Simulation summary

Crystal & Symmetry & Theory & Volume per atom [Å³/atom] & expt. \\
\hline
metaboric acid & #9 & PBE0 & 7.0 & HBO2 (P21/c): volume = 8.87 Å³/atom (diffraction) \\
RhTeI & #156 & r2SCAN+D4 & 28.0 & - \\
Tb$_{3}$GaO$_{6}$ (terbium gallium oxide) & #36 & DFT (r2SCAN) & 13.4 & volume = 13.64 Å³/atom (diffraction) \\
CrK$_{3}$OF$_{5}$ & #2 & r2SCAN+U & 16.3 & - \\
monoclinic dilithium carbonate & - & r2SCAN+D4 & 9.5 & volume = 9.74 Å³/atom (diffraction) \\
potassium tetrafluoromanganate(III) & #13 & r2SCAN+rVV10 & 15.4 & KMnF4 (P21/c): volume = 14.23 Å³/atom (diffraction) \\
(C2H4O2)2(Cl2) & P-1 & r2SCAN+D4 & 11.4 & - \\
MgMnF5 & P-1 & r2SCAN+U & 12.4 & - \\